First-principles data

Compound & Space group & System & measured & Theory & Remark & Volume per atom [Å³/atom] \\
\hline
MoAl5 & P6322 & - & volume = 15.43 Å³/atom (diffraction) & GGA-PBE & - & 15.5 \\
VNbCN & Pmm2 & - & - & r²SCAN & - & 11.6 \\
Pb5Se2Te3 & C2/m & +0.5% biaxial strain in the (001) plane & - & GFN1-xTB (tight binding) & - & 28.6 \\
ordered W$_{0.5}$Mo$_{0.5}$N & P3m1 & -4.5% biaxial strain parallel to (0001) & - & GGA-PBEsol & - & 10.9 \\
PtPdSi2 & Pmn21 & +2.4% uniaxial strain along [100] & - & GGA-PBE & - & 15.3 \\
TiWZn6 & P4/mmm & +1% biaxial strain in the (001) plane & - & LDA & - & 13.7 \\
Al$_{3}$PAs$_{2}$ & Imm2 & - & - & GGA-PBEsol & - & 22.1 \\
CuSnF$_{6}$ & P$\bar{1}$ & - & volume = 13.44 Å³/atom (diffraction) & MACE-MPA-0 (machine-learned potential) & doubtful & 14.8 \\
GaAlN2 & P3m1 & - & - & PET-OMat-S (machine-learned potential) & - & 11.2 \\
B2 AuCd & Pm$\bar{3}$m & - & volume = 18.30 Å³/atom (diffraction) & GGA-PBEsol & - & 18.3 \\
TiMo2TaS8 & Pmm2 & - & - & r2SCAN+rVV10 & - & 18.7 \\
PbSrSn$_{2}$O$_{6}$ & P4mm & - & - & GGA-PBE & - & 14.1 \\